Au2Cu3NiBi2 (Amm2) by r2SCAN+rVV10 → D(E) averaged from about 0.2 eV below to about 0.2 eV above E_F 0.393 states/eV per atom
NiPdHg2 (P4/mmm) by PBEsol → D(E) averaged from about 0.2 eV below to about 0.2 eV above E_F 0.381 states/eV per atom
Zr3CrIn2C2 (P3m1) by r2SCAN+rVV10 → D(E) averaged from about 0.2 eV below to about 0.2 eV above E_F 0.261 states/eV per atom, degree of spin polarisation around E_F 3.51 %, largest local magnetic moment (spin contribution) 2.273 μB
Mo3Co2Cu3 (R32), at the lattice parameters of Mo3Rh2Cu3 by MS1 → D(E) averaged from about 0.2 eV below to about 0.2 eV above E_F 0.664 states/eV per atom, degree of spin polarisation around E_F -15.39 %, largest local magnetic moment (spin contribution) 1.475 μB
MoCo4Pt (F-43m), biaxially strained by +3% in the (001) plane, cell otherwise fixed by r2SCAN (remark: doubtful) → D(E) averaged from about 0.2 eV below to about 0.2 eV above E_F 1.054 states/eV per atom, degree of spin polarisation around E_F -45.21 %, largest local magnetic moment (spin contribution) 1.965 μB, M_orb for the most magnetic atomic species 0.071 μB, E_strained − E_unstrained 30.69 meV/atom, half-trace of the in-plane stress tensor (compression negative) 12.72 GPa
Nb2WGe2 (P4/mbm) by r2SCAN+SOC → D(E) averaged from about 0.2 eV below to about 0.2 eV above E_F 0.562 states/eV per atom
BaMg2Au2 (I4/mmm), +1.5% uniaxial strain along [001] by r2SCAN → D(E) averaged from about 0.2 eV below to about 0.2 eV above E_F 0.432 states/eV per atom, E_strained − E_unstrained 0.637 meV/atom, uniaxial stress (tension positive) 0.633 GPa
ZrLiGe (I4/mmm) by SCAN → D(E) averaged from about 0.2 eV below to about 0.2 eV above E_F 0.367 states/eV per atom
Mn2IrCo2PtAl2 (P-4m2) by WC → D(E) averaged from about 0.2 eV below to about 0.2 eV above E_F 0.360 states/eV per atom, degree of spin polarisation around E_F 92.58 %, largest local magnetic moment (spin contribution) 3.161 μB
HfZr3Mo2Si4 (Amm2) by rMS-RPBEl → D(E) averaged from about 0.2 eV below to about 0.2 eV above E_F 0.345 states/eV per atom
Pd6SiC2 (P-6) by r2SCAN+rVV10 → D(E) averaged from about 0.2 eV below to about 0.2 eV above E_F 0.292 states/eV per atom
D019 Fe3Ge (P63/mmc), -1.2% [0001] uniaxial strain by LDA → D(E) averaged from about 0.2 eV below to about 0.2 eV above E_F 1.063 states/eV per atom, degree of spin polarisation around E_F -21.78 %, largest local magnetic moment (spin contribution) 1.926 μB [experimental value: unstrained Fe3Ge (hexagonal kagome, Mn3Sn type, P63/mmc): ordered moment = 2 μB (for Fe)]